Computed values

Q: What does PET-OMAD-S (machine-learned potential) give for Be3 Cd3 S4 Se2 in P3m1, No. 156?
A: The atomic volume is 20.1 A^3/atom.

Task: estimate the SevenNet-l3i5+D3(BJ) (machine-learned potential) result for Na2CaH2Cl2 in P4/mmm (remark: doubtful: the cell is unstable against strain in DFT).
Answer: C11 56.07 GPa, C12 7.12 GPa, C13 1.64 GPa, C33 13.22 GPa and C44 -2.20 GPa

Q: What does DFT-PBE give for rock-salt TlI (under biaxial strain of -0.5% in the (001) plane)?
A: The calculated minimum direct energy gap is 2.189 eV.
In experiments on unstrained TlI (Cmcm), the band gap is 2.8 eV.

Q: What does PBE+D3(BJ) give for WReS4 in Pm?
A: The D(E) averaged from about 0.4 eV below to about 0.4 eV above E_F is 0.297 states/eV per atom.

Q: What does DFT-r2SCAN give for Ge1 O8 Sn3 in Pmmm, No. 47 (remark: doubtful: it includes the strain energy of another functional's geometry)?
A: The E − E(Pmm2 ordering) is 13.05 meV per atom.

Q: What does MACE-MPA-0 (machine-learned potential) give for O4 Sc1 Ta1 in Cmmm, No. 65?
A: The lowest optical phonon frequency at Γ (imaginary shown as negative) is 16.21 1/cm.

Task: estimate the AM05 result for S5 Se3 W4 in P3m1, No. 156 (under biaxial strain of -2% in the (0001) plane).
Answer: CBM effective mass 0.55 m0

Q: What does PW91 give for a free-standing 2D crystal of S3 Se1 W2 (remark: doubtful)?
A: The E_vac − E_CBM is 3.54 eV.

Task: estimate the PET-OMat-S (machine-learned potential) result for Ge11 Pb5 in P3m1, No. 156.
Answer: G_VRH 21.48 GPa, E_VRH 55.07 GPa, C11 70.72 GPa, C12 30.47 GPa, C13 22.94 GPa and C33 84.36 GPa

Task: estimate the DFT-PBE result for Co3 Fe2 Pt3 in Fmmm, No. 69.
Answer: D(E) averaged from about 0.2 eV below to about 0.2 eV above E_F 0.824 states/eV per atom, spin polarization near E_F -59.62 % and maximum spin magnetic moment on a single atom 2.926 Bohr magnetons

Q: What does SevenNet-0 (machine-learned potential) give for C1 Cr4 N3 Nb4 in Amm2, No. 38 (+6.75% [100]/[010] shear strain)?
A: The E_strained − E_unstrained is 22.87 meV per atom and the tangential stress is 10.11 GPa.

Task: estimate the PET-OMat-S (machine-learned potential) result for Mg2 Se3 Te1 Zn2 in R3m, No. 160.
Answer: lowest optical phonon frequency at Γ (imaginary shown as negative) 34.44 1/cm

Task: estimate the revTPSS result for tetragonal PbTiO3 in P4mm, No. 99 (under biaxial strain of +1.6% in the (001) plane, other dimensions fixed).
Answer: E_strained − E_unstrained 6.207 meV per atom and average of the two in-plane principal stresses (tension taken as positive) 5.753 GPa

Q: What does PW91 give for V in Im-3m, No. 229?
A: The calculated band gap is 0.00 eV.
When it is measured, the band gap is 0 eV (a metal, no gap).

Task: estimate the SevenNet-l3i5 (machine-learned potential) result for Ca1 Nb2 O6 Pb1 in P4/mmm, No. 123 (remark: without LO-TO splitting).
Answer: top zone-centre optical mode 636 1/cm

Q: What does DFT-PBEsol give for Ge1 Hf2 Si1 Te2 in P-4m2, No. 115 (remark: doubtful)?
A: The D(E) averaged from about 0.2 eV below to about 0.2 eV above E_F is 0.093 states/eV per atom.

Q: What does DFT-r2SCAN give for I1 K1 P1 Ti1 in R3m, No. 160?
A: The D(E) averaged from about 0.2 eV below to about 0.2 eV above E_F is 0.376 states/eV per atom, the average v_F is 1.311 10⁵ m/s, the spin polarization near E_F is 99.95 % and the maximum spin magnetic moment on a single atom is 0.769 Bohr magnetons.

Task: estimate the DFT-PBEsol result for Cd2 Se3 Sn1 in I4/mmm, No. 139.
Answer: atomic volume 23.6 A^3/atom

Task: estimate the DFT-PBEsol result for Ba2SnTiO6 in P4/mmm (on the lattice of Pb2SnTiO6).
Answer: lowest optical phonon frequency at Γ (imaginary shown as negative) -162.9 1/cm, orientationally averaged electronic relative permittivity ε_r,∞ 5.456, directionally averaged long-wavelength refractive index 2.336 and linear birefringence (e-ray index minus o-ray index) -0.036

Q: What does DFT-r2SCAN give for wurtzite InP in P6_3mc, No. 186?
A: The calculated minimum direct energy gap is 1.098 eV.
Measurements on InP (P63mc) find a band gap of 1.42 eV (nanostructure, 300 K, photoluminescence).

Task: estimate the MACE-MPA-0 (machine-learned potential) result for Al1 In1 O3 in Cm, No. 8.
Answer: K_0 89 GPa

Task: estimate the SevenNet-0 (machine-learned potential) result for Al1 B2 N4 Sc1 in Pm, No. 6 (-3% [001] uniaxial strain).
Answer: atomic volume 8.5 A^3/atom

Task: estimate the DFT (LDA) result for Al1 Co1 Cu1 Ir1 in F-43m, No. 216.
Answer: D(E) averaged from about 0.2 eV below to about 0.2 eV above E_F 1.068 states/eV per atom, average v_F 2.734 10⁵ m/s, spin polarization near E_F -54.15 % and maximum spin magnetic moment on a single atom 0.743 Bohr magnetons

Q: What does optB88-vdW give for K2 Li8 Nb1 O10 Ta1 in P1, No. 1 (under biaxial strain of +1.6% in the (010) plane)?
A: The hole effective mass (harmonic mean over directions) is 2.391 m0.

Task: estimate the DFT-PBE result for ScPb2TaO6 in Amm2 (+2% biaxial strain in the (001) plane).
Answer: E_strained − E_unstrained 8.318 meV per atom and average of the two in-plane principal stresses (tension taken as positive) 4.540 GPa

Task: estimate the PW91 result for CsCl-type TlBr (fixed TlI cell).
Answer: hole effective mass (harmonic mean over directions) 0.479 m0
In the lab, unstrained TlBr (cubic, Pm-3m) shows a hole mass of 0.7 m_e (polaron).

Task: estimate the DFT-PBEsol result for C1 N1 Ti2 in R-3m, No. 166 (external pressure of 10 GPa).
Answer: volumetric change -3.230 %

Q: What does DFT-PBEsol give for F4 Pb1 Sr1 in P4/mmm, No. 123?
A: The calculated band gap is 4.08 eV.

Task: estimate the GFN1-xTB (tight binding) result for C5 Si4 Sn1 in R3m, No. 160.
Answer: K_0 200 GPa

Q: What does HSE06@PBE give for CdIn2Te4 in C2?
A: The calculated band gap is 1.53 eV.
In the lab, CdIn2Te4 (I-4) shows a band gap of 1.15 eV (indirect).

Task: estimate the DFT-PBEsol result for Ge1 N8 Si5 in Cc, No. 9 (under biaxial strain of -1% in the (001) plane) (remark: doubtful).
Answer: hole effective mass (harmonic mean over directions) 1.433 m0

Q: What does PET-OMat-S (machine-learned potential) give for VAlCSi in R3m?
A: The heat of formation is -0.18 eV atom⁻¹.